DFT results

When smithsonite (ZnCO3) [No. 167] (lattice fixed to that of NiCO3) is calculated with DFT (r2SCAN), the avg. NN distance r_NN is 1.441 angstrom and the mean distance between the zinc site and the 6 closest atoms is 2.067 angstrom.
We ran DFT (r2SCAN) on K2SiBrI5 [I4mm] and found that its formation energy is -1.08 eV per atom.
When the zirconium chloride ZrCl4 [No. 13] (+1.2% (010) biaxial strain) is calculated with PBE+D3(BJ), the largest Zr–ligand distance in the first coordination shell is 2.676 angstrom and the (010) out-of-plane strain is -0.837 %.
We ran DFT (r2SCAN) on Nb6CN5 [No. 10] and found that its computed E_g is 0.00 eV.
When ordered W0.5Mo0.5SSe [No. 6] ((001) biaxial strain, ε_∥ = -4.5%, ε_⊥ = 0) is calculated with HSE06@PBE, the computed E_g is 1.20 eV. Measurements on W0.5Mo0.5SSe (alloy, P63/mmc) find an optical gap of 1.74 eV (nanostructure, UV-Vis absorbance).
We ran DFT (r2SCAN) on NaCl-type CsF and found that its electron effective mass m* is 0.42 m₀.
We ran DFT (LDA) on Be3In intermetallic [No. 187] (lattice fixed to that of Be3Al) and found that its density of electronic states g(E) within roughly 0.2 eV on either side of the Fermi level is 0.233 states/eV per atom and its average Fermi velocity is 10.67 10⁵ m/s.
We ran PET-OMat-S (machine-learned potential) on FeRuTe2Se2 [No. 10] and found that its lowest zone-centre optic mode frequency (negative when imaginary) is 112.6 cm-1.
We ran PW91 on rutile SnO2 (-0.75% [100] uniaxial strain) (remark: without LO-TO splitting) and found that its highest-frequency Γ mode without LO–TO splitting is 725 cm-1. In experiments on unstrained SnO2 (rutile, P42/mnm), the highest zone-centre phonon is 779.5 cm⁻¹ (powder, 80 K, Raman spectroscopy).
When NiCuAl2 intermetallic [No. 99] is calculated with PET-OMat-S (machine-learned potential), the lowest zone-centre optic mode frequency (negative when imaginary) is 150.9 cm-1.
When CoCuAl2 intermetallic [No. 99] is calculated with DFT-PBE, the crystallographic density D_x is 5.612 g/cc, the avg. NN distance r_NN is 2.474 angstrom, the unit-cell parameter a is 3.163 angstrom, the cell length c is 5.219 angstrom and the mean distance between the cobalt site and the 10 closest atoms is 2.573 angstrom.
When a sheet of MoSe2 (+0.5% biaxial strain in its plane) is calculated with DFT-PBE, the ionisation energy is 5.35 eV.
We ran SevenNet-0 (machine-learned potential) on the cobalt iron oxide CoFe2O4 [No. 227] ((001) biaxial strain, ε_∥ = +1.5%, ε_⊥ = 0) and found that its energy relative to the unstrained structure is 4.105 meV atom⁻¹ and its avg. in-plane stress (+ = tension) is 4.010 GPa.
We ran DFT-PBEsol on the lithium lead magnesium oxide Li2Pb2Mg2O5 [No. 164] and found that its computed E_g is 0.28 eV.
When the manganese cobalt oxide Mn2CoO3 [No. 71] (-1.6% (001) biaxial strain) is calculated with rigid-ion Morse (force field), the average volume per atom is 10.3 Å3/atom.
When a 2D sheet of BiSbSe3 is calculated with HSE06@PBE, the computed minimum direct energy gap is 1.303 eV.
We ran DFT (r2SCAN) on A15 Nb3Ge [Pm-3n] (+1% biaxial strain in the (110) plane) and found that its crystallographic density D_x is 8.502 g/cc, its avg. NN distance r_NN is 2.627 angstrom, its minimum first-shell distance around Nb is 2.524 angstrom, its largest Nb–ligand distance in the first coordination shell is 3.195 angstrom and its (110) out-of-plane strain is -1.129 %. Experimentally, unstrained Nb3Ge (β-W type, Pm-3n) has a density of 8.47 g/cm³ (X-ray density).
When the vanadium chromium aluminum oxide VCr2AlO6 [No. 146] (+2% (0001) biaxial strain) is calculated with r2SCAN+rVV10 (remark: not the ground state), the net spin moment is 0.80 Bohr magnetons per atom.
When the rhenium molybdenum oxide Re3MoO12 [No. 65] is calculated with DFT (LDA), the average volume per atom is 13.2 Å3/atom.
We ran DFT-PBEsol on ordered MgS0.25Se0.25Te0.5 [No. 156] and found that its average volume per atom is 28.5 Å3/atom.
We ran hybrid DFT (HSE06) on the thorium iron sulfide Th2FeS5 [No. 15] (magnetic ordering: ferromagnetic) and found that its net spin moment is 0.50 Bohr magnetons per atom.
When trigonal Se [No. 152] (+2% (0001) biaxial strain) is calculated with rVV10, the electron effective mass m* is 0.16 m₀.
We ran MACE-MPA-0 (machine-learned potential) on the iridium nickel silicide Ir3NiSi8 [No. 47] and found that its lowest zone-centre optic mode frequency (negative when imaginary) is 61.17 cm-1.
When CoRh intermetallic [No. 156] is calculated with MACE-MPA-0 (machine-learned potential), the formation energy is 0.08 eV per atom.